Calculated properties

LDA predicts that the (110) face of ScGaAl2P4 [P4/mmm] (slab thickness = 7.7 Å) (remark: doubtful: it includes the strain energy of another functional's geometry) has a surface formation energy of 0.81 J m-2. LDA gives the (100) surface of NbNi3 [Pmmn] (6.3 Å film) (remark: doubtful: it includes the strain energy of another functional's geometry) a surface formation energy of 2.59 J m-2. PBE gives the (100) surface of Ni2GeSi [Pmn21] (5.1 Å film) a mean nearest-neighbour distance of 2.287 Å, an extent of the slab's atomic coordinates along the surface normal of 3.358 Å and a closest atom–atom distance of 2.245 Å. LDA gives a substitutional In impurity at the Ni site (In_Ni) in hexagonal NiSe [P63/mmc] (1-in-16 replacement) a density of electronic states g(E) within roughly 0.4 eV on either side of the Fermi level of 0.637 states/eV per atom. PBE gives a neutral La interstitial (La_i) in LaYNb2O8 [C2] (24-atom simulation cell) (remark: doubtful) a total magnetic moment per cell of 0.926 μB. PBE predicts that a substitutional Mg impurity at the Sr site (Mg_Sr) in tausonite (SrTiO3) (1-in-8 replacement) (remark: doubtful: it includes the strain energy of another functional's geometry) has a substitution energy E_sub of 3.36 eV. LDA gives a substitutional P impurity at the S site (P_S) (next to 2 Cd and 2 Hg) in Cd3HgS2Se2 [Pmm2] (1-in-8 replacement) (remark: doubtful: it includes the strain energy of another functional's geometry) a substitution energy E_sub of 1.82 eV. LDA gives Ge18SnSi [Cm] a mean atomic volume of 22.7 A^3/atom. r²SCAN+rVV10 predicts that a nanosheet of BiSbTe3 has an EA of 4.25 eV. rigid-ion Morse (force field) predicts that the (110) face of MgO (slab thickness = 16.4 Å) has a surface formation energy of 2.02 J m-2. Measurements on MgO (Fm-3m) find a mean surface energy of 1.2 J/m² (approximate experimental value). PBEsol predicts that HfZrO4 [P21/m] has a closest atom–atom distance of 2.057 Å. HSE06 predicts that the (11-20) surface of InAlPAs [R3m] (10.1 Å film) has a theoretical direct band gap of 1.995 eV. SevenNet-0 (machine-learned potential) predicts that RuRhAl2 [P4/mmm] has a formation energy of -0.93 eV atom⁻¹. r2SCAN gives the (100) face of marcasite-type OsSb2 (slab thickness = 14.9 Å) a surface formation energy of 2.00 J m-2. MS2 gives CsHg2 [Fd-3m] (remark: doubtful) a density of electronic states g(E) within roughly 0.4 eV on either side of the Fermi level of 0.723 states/eV per atom. PET-OMAD-S (machine-learned potential) gives a neutral Se vacancy (site 5 of 5) in Nb2W2Se5Te3 [P3m1] (36-atom cell, from the pure elements) (remark: doubtful: it includes the strain energy of another functional's geometry) an energy of formation of 2.90 eV. optB88-vdW predicts that the (001) face of NiNbO4 [P2/c] (slab thickness = 9.9 Å) has a max. atomic spin moment m_s of 0.746 μB. PBE gives the (110) face of PtAl [P4/mmm] (slab thickness = 13.7 Å) a work function Φ of 4.82 eV. PET-OMat-S+D3(BJ) (machine-learned potential) gives Ga4Al3InN8 [R-3m] a Hill shear modulus of 142.2 GPa, a Hill-averaged Young's modulus of 351.6 GPa, an elastic stiffness constant C11 of 451.1 GPa, an elastic stiffness constant C12 of 123.7 GPa, an elastic stiffness constant C13 of 91.19 GPa and an elastic stiffness constant C33 of 488.9 GPa. PBE gives HfWN2 [P3] a density of electronic states g(E) within roughly 0.4 eV on either side of the Fermi level of 0.155 states/eV per atom. LDA predicts that calcite-type SrCO3 has a mean atomic volume of 13.6 A^3/atom. In the lab, SrCO3 (Pnma) shows a volume of 12.95 Å³/atom (diffraction). PBE gives the (110) face of zincblende CuCl (slab thickness = 7.5 Å) a surface formation energy of 0.06 J m-2. PBE+D3(BJ) predicts that a nanosheet of 3R-MoSSe (3 ML) has a theoretical VBM–CBM gap of 0.37 eV. As measured, MoSSe (Janus 1H monolayer, P3m1) has an optical gap of 1.75 eV (monolayer, 77 K, photoluminescence). LDA gives SnCdSe2 [P4/mmm] a density of electronic states g(E) within roughly 0.4 eV on either side of the Fermi level of 0.199 states/eV per atom. PBEsol gives OsFeSb3As [Pm] a lattice parameter a of 5.740 Å, a lattice parameter b of 3.119 Å, a lattice parameter c of 6.432 Å, a density ρ of 9.898 g/cm3, a mean nearest-neighbour distance of 2.476 Å and a mean separation ⟨d⟩ between iron and its 6 closest neighbors of 2.505 Å. LDA gives CsKAgInCl6 [F-43m] a mean atomic volume of 26.6 A^3/atom. PET-OMat-S (machine-learned potential) predicts that InGaSb2 [P3m1] has a formation energy of -0.10 eV atom⁻¹. PBEsol predicts that the (11-20) face of Li2ZnSi3 [P3m1] (slab thickness = 8.1 Å) has a density of electronic states g(E) within roughly 0.2 eV on either side of the Fermi level of 0.276 states/eV per atom. PBEsol gives the (010) face of Ta2W3 [Fmmm] (slab thickness = 9.1 Å) a work function Φ of 4.89 eV. PBE0@PBE gives the (010) face of Al2GaP2As [Imm2] (slab thickness = 7.9 Å) (remark: doubtful: the step to a band edge, which was taken from another method's bands, may not hold here) a theoretical VBM–CBM gap of 2.59 eV. PBE predicts that the (11-20) surface of GaAlAs2 [P3m1] (6.1 Å film) has an EA of 4.44 eV. PBEsol gives the (001) surface of Pt [Fm-3m] (3.9 Å film) (remark: doubtful: it includes the strain energy of another functional's geometry) a surface formation energy of 2.24 J m-2. Experimentally, Pt (Fm-3m) has a mean surface energy of 2.49 J/m² (by extrapolating the liquid's surface tension to 0 K).